Simulation summary

Pb₂Cd₆Se₇S (Cm) was studied in DFT-PBEsol, where its volume per atom equals 23.5 A^3/atom. ScRhCoSi₂ (C2) ([100] axis strained uniaxially by +0.5%) was studied in DFT-r2SCAN, where its volume per atom equals 14.5 A^3/atom. Within MACE-MPA-0 (machine-learned potential), VSnO₂ (R-3m) is found to have a volume per atom of 14.1 A^3/atom. Au₂GaSn₂ (Cmc2₁) ([010] axis strained uniaxially by +2.4%) was studied in MACE-MPA-0 (machine-learned potential), where its volume per atom equals 25.3 A^3/atom. Within DFT-PBEsol, Au7Ni2Sn2Sb (P-3m1) (at 12 GPa) is found to have a volume per atom of 16.2 A^3/atom. Within MACE-MPA-0 (machine-learned potential), HfTiAu₈Zn₆ (Cmmm) ([100] axis strained uniaxially by +1.2%) is found to have a volume per atom of 16.7 A^3/atom. Within DFT (LDA), cubic perovskite AgZnF₃ is found to have a volume per atom of 11.8 A^3/atom. In the lab, it shows a volume of 11.77 Å³/atom (diffraction). tetragonal zinc phosphide (under an applied pressure of 20 GPa) was studied in SevenNet-0 (machine-learned potential), where its volume per atom equals 15.5 A^3/atom. In the lab, Zn3P2 (P42/nmc) at ambient pressure shows a volume of 18.59 Å³/atom (diffraction). Sn₂Ge₂Si₃ (R3m) (biaxially strained by -0.8% in the (0001) plane) was studied in GFN1-xTB (tight binding), where its volume per atom equals 25.3 A^3/atom. Within DFT-r2SCAN, In₃Al₅PAs₇ (R3m) is found to have a volume per atom of 24.5 A^3/atom. Within DFT-r2SCAN, RuPdSb (F-43m) is found to have a volume per atom of 18.5 A^3/atom. Within PBEsol+U, TbOF (Cmme) is found to have a volume per atom of 11.8 A^3/atom. Within r²SCAN+D3(BJ), beta-oxygen (R-3m) (biaxially strained by -1% in the (0001) plane) (remark: doubtful: two programs disagree under rVV10) is found to have a volume per atom of 17.9 A^3/atom. InSeS (C2/m) was studied in r²SCAN+D3(BJ), where its volume per atom equals 23.3 A^3/atom. Within DFT-PBEsol, Cs₂PdF₃Br (Amm2) (biaxially strained by -2.25% in the (001) plane) is found to have a volume per atom of 25.1 A^3/atom. Mg₃Ni₂PdGa₃ (P-6) ([11-20] axis strained uniaxially by +2%) was studied in optPBE-vdW, where its volume per atom equals 15.8 A^3/atom.